Q: What does PBE+D3(BJ) give for a 2D form of Y2BNBr2 (#8) (2L)?
A: The DOS near E_F (about ±0.2 eV) is 0.340 states/eV per atom.

Q: What does DFT (r2SCAN) give for a (110) slab of tetrataenite (NiFe) (film thickness 8.7 Å)?
A: The DOS near E_F (about ±0.2 eV) is 0.778 states/eV per atom, the spin polarisation in the vicinity of the Fermi level is -64.71 % and the largest on-site spin moment is 3.220 Bohr magnetons.

Q: What does MACE-MPA-0 (machine-learned potential) give for In_{Si} (6-fold site) in Ge2SiN4 (#160) (substitution level 1/4)?
A: The substitutional energy is 3.85 eV.

Q: What does PET-OMat-S (machine-learned potential) give for Li_{Cd} in cadmium aluminate (#141) (substitution level 1/4)?
A: The substitutional energy is -0.51 eV.

Q: What does DFT-PBEsol give for a (0001) slab of silica (film thickness ~7 Å)?
A: The theoretical energy band gap is 3.59 eV.

Task: estimate the DFT-PBEsol result for Va_{Ac}^0 in actinium dihydride (#225) (calculated in a cell of 48 atoms).
Answer: DOS near E_F (about ±0.4 eV) 0.279 states/eV per atom

Q: What does DFT (LDA) give for a 2D form of Sb2Se2Te (#160) (3L) (remark: doubtful)?
A: The electron affinity is 5.42 eV.

Q: What does PBE+D3(BJ) give for a neutral N vacancy (next to 3 Ge and 1 Si) in Ge5SiN8 (F-43m) (28-atom cell, from the pure elements) (remark: doubtful: it includes the strain energy of another functional's geometry)?
A: The E_f is 3.33 eV.

Q: What does optB88-vdW give for Ga_{Sn} in SnSi2Ge3 (#156) (substitution level 1/4) (remark: doubtful: it includes the strain energy of another functional's geometry)?
A: The substitutional energy is -0.24 eV.

Q: What does DFT-PBEsol give for N substituting for O in wurtzite ZnO (P63mc) (1 in 18)?
A: The net spin magnetisation per cell is 0.932 Bohr magnetons and the largest on-site spin moment is 0.264 Bohr magnetons.

Q: What does DFT-PBEsol give for a (100) slab of tetrapalladium sulfide (#114) (film thickness 7.7 Å)?
A: The DOS near E_F (about ±0.2 eV) is 0.704 states/eV per atom.

Task: estimate the DFT-PBEsol result for ordered Sn0.75Si0.25 (#115).
Answer: DOS near E_F (about ±0.4 eV) 0.081 states/eV per atom and maximum zone-centre phonon frequency ω_max of the modelled cell 314.9 1/cm

Q: What does DFT (r2SCAN) give for Ni_{Si}^0 (next to 2 Ir, 2 Ni and 6 Si) in Ir2NiSi6 (#12) (supercell size: 36 atoms, reference: pure elements) (remark: doubtful: it includes the strain energy of another functional's geometry)?
A: The E_f is 1.07 eV.

Q: What does PBE+D3(BJ) give for NbW3SeS3Te4 (Pm)?
A: The volumetric mass density is 8.589 g/cm^3, the average nearest-neighbour interatomic distance is 2.537 Å, the a-axis lattice constant is 5.844 Å, the unit-cell edge length b is 3.334 Å, the c-axis lattice parameter is 13.20 Å and the conventional-cell β is 91.52 deg.

Q: What does DFT-PBE give for a (11-20) slab of ordered Na0.5K0.5Cl (#166) (film thickness 6.4 Å)?
A: The ionization energy is 5.81 eV.

Q: What does DFT (LDA) give for Se substituting for S (6-fold site) in a sheet of GeBi2S2Te2 (1 in 8) (remark: doubtful: it includes the strain energy of another functional's geometry)?
A: The substitutional energy is 0.26 eV.

Q: What does optB86b-vdW give for a (100) slab of Co2HfSi2 (#139) (film thickness 5.6 Å)?
A: The workfunction is 4.70 eV.

Task: estimate the DFT-PBEsol result for a (001) slab of LiCoAs (#129) (film thickness 12.1 Å).
Answer: average nearest-neighbour interatomic distance 2.433 Å and shortest interatomic contact 2.315 Å

In experiments on Mg (P63/mmc), the volume is 23.24 Å³/atom (diffraction).
Task: estimate the MEAM (force field) result for hcp Mg (P63/mmc).
Answer: cell volume per atom 23.2 Å^3/atom

In experiments on bulk Al (Fm-3m), the band gap is 0 eV (a metal, no gap).
Task: estimate the DFT (r2SCAN) result for a (001) slab of alpha-aluminum (film thickness 12.1 Å).
Answer: theoretical energy band gap 0.00 eV

Experimentally, InP (F-43m) has a volume of 25.41 Å³/atom (diffraction).
Task: estimate the AM05 result for zinc-blende InP (F-43m).
Answer: cell volume per atom 25.9 Å^3/atom

In experiments on Ni (Fm-3m), the volume is 10.94 Å³/atom (293 K, diffraction).
Q: What does MACE-MPA-0 (machine-learned potential) give for Ni (Fm-3m)?
A: The cell volume per atom is 10.9 Å^3/atom.

Task: estimate the DFT-PBEsol result for a (110) slab of ordered Ge0.5Si0.5O2 (#20) (film thickness 14.9 Å).
Answer: electron affinity 4.09 eV

Q: What does SevenNet-l3i5 (machine-learned potential) give for Hf3SiO8 (#71)?
A: The E_f is -3.21 eV atom⁻¹.